Computed values

RPBE predicts that a sheet of GeAs<sub>2</sub>STe<sub>3</sub> (cell parameters taken from GeSb<sub>2</sub>STe<sub>3</sub>) (remark: doubtful) has an E<sub>vac</sub> − E<sub>CBM</sub> of 4.9 eV. PBE gives ordered MgS<sub>0.5</sub>Se<sub>0.5</sub> (space group R-3m, No. 166) (biaxial ε<sub>∥</sub> = +2.4%, (11-20) plane) (remark: doubtful) an effective mass of electrons of 0.31 m_e. PBE+D3(BJ) gives Li<sub>2</sub>AgAl<sub>3</sub>O<sub>6</sub> (space group C2/m, No. 12) (biaxial ε<sub>∥</sub> = -2.4%, (001) plane) (remark: doubtful) a m<sub>h</sub>* (harmonic average over directions) of 4.116 m_e. PBEsol predicts that LuIn<sub>2</sub>AlO<sub>6</sub> (space group R3, No. 146) has an effective mass of electrons of 0.28 m_e. MACE-MPA-0 (machine-learned potential) gives Al4P2AsSb (space group R3m) (remark: without LO-TO splitting) a maximum zone-center phonon frequency (no LO-TO splitting) of 440 cm-1. LDA predicts that SnBi<sub>2</sub>Se<sub>2</sub>Te<sub>2</sub> (space group R3m, No. 160) has a cell volume per atom of 29 Å3/atom. r2SCAN predicts that TiTaSi4 (space group F222) (+2% biaxial strain in the (010) plane) has a cell volume per atom of 15 Å3/atom. PBE predicts that tetragonal PbTiO3 (space group P4mm) has a cell volume per atom of 14 Å3/atom. In experiments on it, the volume is 12.67 Å³/atom (158 K, diffraction). PBEsol gives AlCu<sub>2</sub>InO<sub>4</sub> (space group P-3m1, No. 164) (biaxial ε<sub>∥</sub> = -0.8%, (0001) plane) a strain energy per atom of 1.440 meV/atom and a half-trace of the in-plane stress tensor (compression negative) of -1.917 GPa. MACE-MPA-0+D3(BJ) (machine-learned potential) gives fergusonite YNbO<sub>4</sub> (-2.4% uniaxial deformation along [100]) a cell volume per atom of 12 Å3/atom. Experimentally, unstrained YNbO4 (C2/c) has a volume of 12.22 Å³/atom (diffraction). r2SCAN gives InGa2Al3N6 (space group P3m1) (-0.8% biaxial strain in the (10-10) plane) a static dielectric constant κ of 9. LAK predicts that TaNb2CN2 (space group P3m1) has a computed energy gap of 0.0 eV. PBEsol gives rhombohedral LaAlO3 (space group R-3c) (remark: doubtful: it includes the strain energy of another functional's geometry) a heat of formation of -3.4 eV atom⁻¹. When it is measured, the formation enthalpy is -3588 kJ/mol for La2Al2O6, or -3.7185 eV/atom (298 K). PBEsol predicts that TiSiC<sub>2</sub> (space group P6<sub>3</sub>mc, No. 186) has a softest optical mode frequency at q = 0 (negative if unstable) of 75.65 cm-1. PBE predicts that Pb<sub>2</sub>Sn<sub>4</sub>S<sub>3</sub>Se<sub>3</sub> (space group Pm, No. 6) (-1% uniaxial deformation along [001]) has a cell volume per atom of 27 Å3/atom. MACE-MPA-0 (machine-learned potential) predicts that HfCrN<sub>2</sub> (space group P4/mmm, No. 123) has a heat of formation of -1.1 eV atom⁻¹. LDA gives IrNiSi<sub>2</sub> (space group Pmn2<sub>1</sub>, No. 31) a DOS near E<sub>F</sub> (about ±0.2 eV) of 0.183 states/eV per atom. r2SCAN gives TaPO<sub>5</sub> (space group C2/c, No. 15) (biaxial ε<sub>∥</sub> = -1.2%, (100) plane) a cell volume per atom of 12 Å3/atom. When unstrained TaPO5 (P21/c) is measured, the volume is 14.08 Å³/atom (diffraction). PBEsol predicts that B1 TiC has a DOS near E<sub>F</sub> (about ±0.2 eV) of 0.150 states/eV per atom, a Fermi velocity averaged over the Fermi surface of 5.629 10⁵ m/s, a G<sub>Hill</sub> of 191.1 GPa, an isotropic Young's modulus in the Voigt–Reuss–Hill (VRH) scheme of 463.4 GPa, a C11 of 558.9 GPa and a C12 of 123.1 GPa. As measured, it has a shear modulus of 183 GPa (polycrystal, 298 K), a Young's modulus of 451 GPa (NaCl type, 298 K), a C11 of 500 GPa (cubic, single crystal, 298 K) and a C12 of 113 GPa (NaCl structure). PBEsol predicts that SrCaTi<sub>2</sub>O<sub>6</sub> (space group I-42m, No. 121) (+4.5% shear deformation between [100] and [001]) (remark: without LO-TO splitting) has a maximum zone-center phonon frequency (no LO-TO splitting) of 816 cm-1. PBE gives Ta<sub>2</sub>NbWSe<sub>8</sub> (space group P2/m, No. 10) a heat of formation of -0.5 eV atom⁻¹. HSE06@PBE gives Hf<sub>3</sub>SnS<sub>8</sub> (space group P-3m1, No. 164) a computed minimum vertical band gap of 2.548 eV. r2SCAN predicts that a sheet of HfSe<sub>2</sub> has an E<sub>vac</sub> − E<sub>CBM</sub> of 4.9 eV. WC predicts that CuGaO<sub>2</sub> (space group Cmmm, No. 65) (remark: doubtful: it includes the strain energy of another functional's geometry) has a heat of formation of -1.1 eV atom⁻¹. PBEsol gives Ti<sub>2</sub>N<sub>2</sub>O (space group Cmc2<sub>1</sub>, No. 36) a d<sub>max</sub> from Ti to its first coordination shell of 1.914 Å. PBEsol predicts that AuSbTe2 (space group R3m) has a heat of formation of -0.1 eV atom⁻¹. PBEsol gives ordered In<sub>0.75</sub>Ga<sub>0.25</sub>As (space group Pmm2, No. 25) (biaxial ε<sub>∥</sub> = +2%, (001) plane) a lattice parameter along the a axis of 4.310 Å, a b lattice parameter of 8.644 Å, a unit-cell edge length c of 5.839 Å, a volumetric mass density of 5.449 g/cm^3, a mean nearest-neighbor separation of 2.566 Å and a minimum first-shell distance around Ga of 2.490 Å. PBEsol gives CoPd<sub>3</sub>Ni<sub>2</sub> (space group Amm2, No. 38) a magnetization M of 0.7 Bohr magnetons per atom. PBEsol predicts that Sc<sub>6</sub>GaN<sub>7</sub> (space group R-3m, No. 166) has a heat of formation of -1.8 eV atom⁻¹. PBEsol gives TiWN (space group Cm) a heat of formation of -1.0 eV atom⁻¹. r2SCAN predicts that Pb<sub>3</sub>ZrTi<sub>2</sub>O<sub>9</sub> (space group P4mm, No. 99) has an effective mass of electrons of 1.03 m_e. PBE gives HfN (space group P63/mmc) a cell volume per atom of 12 Å3/atom. Experimentally, HfN (Fm-3m) has a volume of 11.53 Å³/atom (diffraction).